First-principles data

formula; symmetry; system; functional; remark; result; experiment
Cd2SnGeAs4; I-4; start: HSE06; G₀W₀@HSE06; -; "smallest direct quasiparticle gap from G0W0 on top of HSE06 0.46 eV; minimum direct gap minus fundamental gap (G0W0 on HSE06) 0.00 eV"; -
Ag2 Cd1 Se1 Si1 Te3; Cm, No. 8; -; r2SCAN meta-GGA; -; average volume per atom 30.0 Å3/atom; -
Sr3Cu2O6; I4/mmm; -; r2SCAN meta-GGA; -; "D_calc 5.50 g/cm³; energy above the convex hull of competing phases 62 meV per atom; E_coh 4.73 eV/atom; DOS at the Fermi level 0.17 per eV per atom"; -
CrSi2-type TaGe2(11-21) surface; -; -; RPBE; -; "RPBE-calculated hydrogen adsorption energy ΔE_H* -0.23 eV; adsorption energy of NH2 calculated with the RPBE functional -0.82 eV; E_ads(H) − E_ads(NH2) (RPBE) 0.60 eV"; -
Al1 Ni6 Zn5; P2/m, No. 10; -; r2SCAN meta-GGA; -; heat of formation -0.33 eV/atom; -
Cu1 Dy1 Si1; P6_3/mmc, No. 194; -; r2SCAN meta-GGA; 4f levels left out; theoretical E_gap 0.00 eV; -
Al3 Si1 Sr1(110) surface; I4mm, No. 107; -; r2SCAN meta-GGA; -; surface energy σ 0.78 J m⁻²; -
Fe1 Ga4 Rh5; P4/mmm, No. 123; -; r2SCAN+rVV10; -; "shear elastic modulus 86 GPa; Young's modulus 228 GPa"; -
Ga2 Sn1 Te1; I-42d, No. 122; -; HSE06 hybrid DFT; -; theoretical E_gap 0.69 eV; -
O1 Si2 Sr6; P2_1/c, No. 14; H_i defect; r2SCAN, against HSE06's band edges; -; "E_C − E_D 0.06 eV; distance of the deepest charge transition level from the closer band edge 0.06 eV; acceptor ionization energy 0.52 eV; ΔE_form(H_i, q = +1) at the VBM -0.65 eV"; -
Ca1 Hf15 O31; P1, No. 1; -; r2SCAN meta-GGA; -; "shear elastic modulus 103 GPa; Young's modulus 266 GPa"; -
Ca1 Ga2 H2; P-3m1, No. 164; -; r2SCAN meta-GGA; -; heat of formation -0.44 eV/atom; -
Ca1 F10 Ti2; C2/m, No. 12; -; PBE0; -; heat of formation -3.70 eV/atom; -
B2 C6 Ca1; Cmcm, No. 63; -; r2SCAN meta-GGA; -; "D_calc 2.16 g/cm³; energy above the convex hull of competing phases 48 meV per atom; E_coh 6.88 eV/atom"; -
Ir1 Mn3 Zr2; R-3m, No. 166; -; r2SCAN meta-GGA; -; "D_calc 9.13 g/cm³; energy above the convex hull of competing phases -28 meV per atom; E_coh 5.16 eV/atom; DOS at the Fermi level 0.80 per eV per atom"; -
VW2MnB4; Pmm2; -; r2SCAN meta-GGA; -; net spin moment 0.34 μB per atom; -
Ag2 Ge1 S4 Sr1; I222, No. 23; -; HSE06 with spin-orbit coupling where it matters, at 300 K; -; valence-band DOS effective mass m_d* from HSE06 0.45 m₀; -
Fe7 Ni3; C2/m, No. 12; -; r2SCAN meta-GGA; -; "crystal elongation from the Wulff construction 1.04; Wulff shape flatness 1.01; average surface energy of the equilibrium crystal shape 2.38 J m⁻²; E_f of a 5 nm nanoparticle 0.180 eV/atom; sphericity (Wulff construction) 0.95"; -
cobaltite (CoAsS); -; -; HSE06 hybrid DFT; -; theoretical minimum direct band gap 2.13 eV; -
As3TeSe6; P21/m; (001) surface; r2SCAN+rVV10; perhaps lowered by a distortion; surface energy σ 0.29 J m⁻²; -
YZn3; Pnma; -; r2SCAN meta-GGA; -; "shear elastic modulus 44 GPa; Young's modulus 113 GPa"; -
B1 Pt2 Sc1; P6_222, No. 180; -; r2SCAN meta-GGA; -; net spin moment 0.00 μB per atom; -
Ag6SiO4(SO4); I41/amd; -; r2SCANh; -; "theoretical minimum direct band gap 0.80 eV; D_calc 6.38 g/cm³; energy above the convex hull of competing phases -12 meV per atom"; -
Ba1 Ni1 O2; Cmcm, No. 63; -; r2SCAN+U; -; average volume per atom 15.7 Å3/atom; volume = 15.66 Å³/atom (diffraction)
CaBi2; Cmcm; -; r2SCAN+rVV10; -; mean E_vac for a set of vacancies 0.75 eV; -
Co1 Dy1 Sn1; Pnma, No. 62; -; r2SCAN+rVV10; 4f moments left out; "maximum local magnetic moment 1.58 μ_B; magnetic polarization J 0.00 T; modulus of the electron spin polarization P(E_F) 0.00 %; energy change from FM to the most stable non-FM ordering -64 meV per magnetic atom"; -
Ni7 Pt1 Si8; P-1, No. 2; -; revTPSS; -; average volume per atom 12.1 Å3/atom; -
Co7 Pd24 Zr1; Pm-3m, No. 221; -; r2SCAN meta-GGA; the magnetic order is undecided; "maximum local magnetic moment 2.40 μ_B; magnetic polarization J 0.08 T; modulus of the electron spin polarization P(E_F) 12 %; energy change from FM to the most stable non-FM ordering -20 meV per magnetic atom"; -
PtSnS; P213; -; HSE06 hybrid DFT; -; "theoretical minimum direct band gap 1.48 eV; D_calc 9.97 g/cm³; energy above the convex hull of competing phases -83 meV per atom"; PtSnS (orthorhombic): density = 10.06 g/cm³ (X-ray density)
Ga16 Hf6 Ni7; Fm-3m, No. 225; -; r2SCAN meta-GGA; -; net spin moment 0.00 μB per atom; -
Fe2 O12 Pb3 Te2; Cc, No. 9; -; r2SCAN+U; -; "theoretical minimum direct band gap 2.37 eV; theoretical E_g^SOC 2.32 eV"; -
Ca2 In2 S5; P-3m1, No. 164; -; HSE06 hybrid DFT; -; theoretical E_gap 1.65 eV; -